Computed values

compound  symmetry  case  functional  remark  result  measured
GaSe  -  sheet, uniaxial strain of +0.5% parallel to the shortest primitive vector  HSE06@PBE  -  calculated band gap 2.54 eV  -
Ti2CSe2  I4/mmm  at 6 GPa  PBE+D3(BJ)  -  calculated band gap 0.00 eV  -
AgCuPtSn  F-43m  -  DFT-PBEsol  -  ΔEf -0.14 eV atom⁻¹  -
W3SnSSe7  P3m1  -2.4% equibiaxial strain in (0001), other strain components zero  GFN1-xTB (tight binding)  doubtful: it relaxed to a cell whose proportions differ from the given one's by over 8%  electronic density of states near the Fermi level (within about 0.4 eV) 0.202 states/eV per atom; E(ε) − E(0) 12.99 meV per atom; average in-plane stress (σxx + σyy)/2 (tensile > 0) -4.022 GPa  -
InC  P63/mmc  -  DFT-PBEsol  -  electronic density of states near the Fermi level (within about 0.2 eV) 0.478 states/eV per atom; average Fermi velocity 6.338 10⁵ m/s  -
CuBiAsCl  R3m  under 3 GPa  PBE+D3(BJ)  -  a-axis lattice constant 3.808 Å; lattice parameter c 23.70 Å; density 6.411 g/cm3; ⟨dNN⟩ 2.416 Å; shortest As–neighbor distance in the first coordination shell 2.317 Å; longest As–neighbour distance in the first coordination sphere 2.317 Å  -
Mg2ZnO3  I4/mmm  uniaxial strain ∥ [100]: +0.8%  rigid-ion Morse (force field)  without LO-TO splitting  highest-frequency Γ mode without LO–TO splitting 654 cm^-1  -
TiTaRu2  Fm-3m  -  DFT (r2SCAN)  doubtful  electronic density of states near the Fermi level (within about 0.2 eV) 0.764 states/eV per atom  -
CoGe  F-43m  -  DFT-PBEsol  -  volume per atom 17.6 Å³/atom  -
NaYS2  R-3m  -  DFT-PBE  -  arithmetic mean of the Voigt and Reuss shear moduli 29.50 GPa; polycrystalline Young's modulus (Hill) 72.85 GPa; c11 105.1 GPa; c12 27.70 GPa; c13 22.57 GPa  -
CuPt7  Fm-3m  +1% uniaxial strain along [110], other dimensions held  GFN1-xTB (tight binding)  -  E(ε) − E(0) 1.295 meV per atom; stress along the uniaxial loading direction (positive for tension) 1.816 GPa  -
LuEu2Ge3  Fddd  -  PBE+U  -  volume per atom 26.1 Å³/atom  -
CuIn2Al3O8  Cm  (001) plane strained biaxially by -1%  MACE-MPA-0 (machine-learned potential)  -  E(ε) − E(0) 1.614 meV per atom; average in-plane stress (σxx + σyy)/2 (tensile > 0) -2.278 GPa  -
YNbO4  Cmmm  under 1.5 GPa  DFT-PBEsol  -  hole conductivity effective mass (directional harmonic mean) 2.258 m₀  -
CuGaCr2Se6  R3  -  HSEsol  -  magnetization M 0.45 μ_B/atom  -
Rb2Sn2Cl3I3  Pmmm  at 2 GPa  DFT-PBE  -  longest Rb–neighbour distance in the first coordination sphere 4.856 Å; change in cell volume -8.568 %  -
CuAlCl4  P-42c  under +3% shear between [001] and [110]  DFT (r2SCAN)  -  electron effective mass 0.41 m₀  -
TaC  P63mc  -  DFT-PBEsol  -  density 11.64 g/cm3; ⟨dNN⟩ 2.071 Å; a-axis lattice constant 3.410 Å; lattice parameter c 16.39 Å; average distance from the Ta site to its 4 nearest neighbors 2.076 Å  TaC (Fm-3m): density 14.3 g/cm³ (298 K)
ordered Ge1.5Si1.5N4  Pm  (001) plane strained biaxially by -1%  DFT-PBE  -  electron effective mass 0.37 m₀  -
AgSbO2  P4mm  -  r2SCAN+rVV10  -  hole conductivity effective mass (directional harmonic mean) 0.698 m₀  -
Al3P2As  Imm2  uniaxially strained by -2.25% along [001], zero transverse strain  DFT-PBEsol  -  calculated band gap 1.22 eV  -
VNbSe4  Cmmm  +1% biaxial strain in the (001) plane  DFT-PBEsol  -  calculated band gap 0.00 eV  -
Fe2Co3Ni3  P-4m2  -  DFT-PBE  doubtful: it includes the strain energy of another functional's geometry  ΔEf -0.04 eV atom⁻¹  -
Cu2CdTiTe4  I-42m  -  DFT-PBE  doubtful  electron effective mass 0.76 m₀  -
cubic perovskite CsPbI3  -  -  DFT (r2SCAN)  -  volume per atom 51.2 Å³/atom  CsPbI3 (Pnma): volume 47.46 Å³/atom (295 K, diffraction)
ZrWN2  P-6  -1.5% equibiaxial strain in (10-10), other strain components zero  DFT-PBE  -  electronic density of states near the Fermi level (within about 0.4 eV) 0.155 states/eV per atom; E(ε) − E(0) 11.86 meV per atom; average in-plane stress (σxx + σyy)/2 (tensile > 0) -10.78 GPa  -
Co6Pd  C2/m  (100) plane strained biaxially by -3%  DFT-PBEsol  -  electronic density of states near the Fermi level (within about 0.2 eV) 1.060 states/eV per atom; DOS spin polarization near EF -68.94 %; maximum local spin moment 1.664 Bohr magnetons; average in-plane stress (σxx + σyy)/2 (tensile > 0) -10.66 GPa  -
MnPtTe2  Pmma  -  DFT-PBEsol  -  electronic density of states near the Fermi level (within about 0.2 eV) 0.701 states/eV per atom; DOS spin polarization near EF -17.49 %; maximum local spin moment 3.134 Bohr magnetons  -
FeAu7  Im-3m  -  revPBE  -  ΔEf 0.12 eV atom⁻¹  -
GeTi3O8  R3m  (0001) plane strained biaxially by +1.2%  DFT (LDA)  -  calculated band gap 3.49 eV  -
α-GeTe  R3m  -  DFT-PBEsol  -  wavenumber of the lowest-lying optical phonon at the Brillouin zone centre (negative if imaginary) 79.63 cm^-1  -
ZrSi5Ge6  P3m1  -  DFT-PBEsol  -  volume per atom 22.4 Å³/atom  -